Calculated properties

When Ca3 N1 Sb1 [P63/mmc] is calculated with r2SCAN meta-GGA, the atomic volume is 24.1 Å^3/atom. Experimentally, Ca3 N1 Sb1 (Pm-3m) has a volume of 22.87 Å³/atom (diffraction). We ran DFT (PBEsol) on Au1 Ca3 Sn2 [P4/mmm] and found that its atomic volume is 25.6 Å^3/atom. We ran HSE06 hybrid DFT on Au3 Sb1 Se4 [I-42m] and found that its heat of formation is 0.01 eV/atom. When Co1 Ir3 Ta2 [R-3m] is calculated with AM05, the theoretical band gap E_g is 0.00 eV. We ran HSE12+SOC on Cu1 Ir7 [Fm-3m] and found that its theoretical band gap E_g is 0.00 eV. We ran AM05 on Ga2 Mn1 Ni3 [P-3m1] (+1.5% isotropic strain within the (0001) plane) and found that its net magnetization is 0.66 Bohr magnetons per atom. When Al2 La2 S1 [R-3m] is calculated with DFT (PBEsol), the bulk modulus B is 72 GPa. When B4 C1 O4 [I-4] is calculated with SevenNet-l3i5+D3(BJ) (machine-learned potential), the atomic volume is 6.6 Å^3/atom.